Simulation summary

crystal & symmetry & case & theory & result & observed \\
\hline
hexagonal Fe$_{3}$TlTe$_{3}$ & P6$_{3}$/m, no. 176 & +2.4% axial strain along [0001] at fixed cross-section & DFT (PBE) & mean NN distance 2.706 Å; distance from iron to the closest atom in its first coordination shell 2.484 Å; first-shell Fe bond distance (max.) 2.717 Å & - \\
AuAsPF & P3m1 & - & PBE+D3(BJ) & electronic DOS in a window of about ±0.2 eV centered on the Fermi energy 0.596 states/eV per atom; Fermi-surface average of v$_{F}$ 3.818 10⁵ m/s & - \\
B11 TiAg & - & - & MACE-MPA-0 (machine-learned potential) & formation enthalpy 0.0 eV atom⁻¹ & formation enthalpy -3.199 kJ/mol (powder, direct synthesis calorimetry) \\
rhombohedral BaZrPI & R3m, no. 160 & biaxially strained by -0.8% in the (10$\bar{1}$0) plane & DFT (PBEsol) & cell parameter a 4.086 Å; lattice parameter c 23.41 Å; crystallographic density D$_{x}$ 5.736 g/cm^3; mean NN distance 2.827 Å; distance from iodine to the closest atom in its first coordination shell 3.104 Å; first-shell I bond distance (max.) 3.122 Å & - \\
cubic RuGe & F$\bar{4}$3m, no. 216 & - & DFT (PBE) & crystallographic density D$_{x}$ 6.962 g/cm^3; mean NN distance 2.378 Å; cell parameter a 5.493 Å; shortest interatomic distance involving Ru 2.378 Å & - \\
CdZnSeS & Pmm2 & -3% biaxial strain in the (001) plane, other dimensions held & DFT (PBE) & lowest zone-center optical phonon frequency (negative if imaginary) 52.33 cm⁻¹ & - \\
trigonal Cu$_{2}$ScGaO$_{4}$ & P$\bar{3}$m1, no. 164 & - & DFT (PBE) & Voigt–Reuss–Hill shear modulus 48.69 GPa; VRH-averaged elastic modulus E 130.7 GPa; elastic stiffness c11 198.5 GPa; elastic stiffness c12 73.36 GPa; elastic stiffness c13 93.44 GPa & - \\
monoclinic W$_{2}$MoReS$_{8}$ & Cm, no. 8 & biaxially strained by +2% in the (100) plane & optB88-vdW & electronic DOS in a window of about ±0.4 eV centered on the Fermi energy 0.247 states/eV per atom & - \\
hexagonal SbVS$_{4}$ & P$\bar{6}$m2, no. 187 & FM & PBE+D3(BJ) & net magnetization 0.1 μB per atom & - \\
monoclinic Zr$_{2}$TiPtSi$_{4}$ & Pm, no. 6 & biaxially strained by +1% in the (100) plane & SCAN & electronic DOS in a window of about ±0.2 eV centered on the Fermi energy 0.439 states/eV per atom & - \\
trigonal GeBi$_{3}$SbS$_{7}$ & P3m1, no. 156 & - & DFT-LDA & theoretical minimum direct band gap 0.233 eV & - \\
hexagonal LaPd$_{2}$In & P6$_{3}$/mmc, no. 194 & - & r2SCAN meta-GGA & atomic volume 22 Å³/atom & volume 21.84 Å³/atom (293 K, diffraction) \\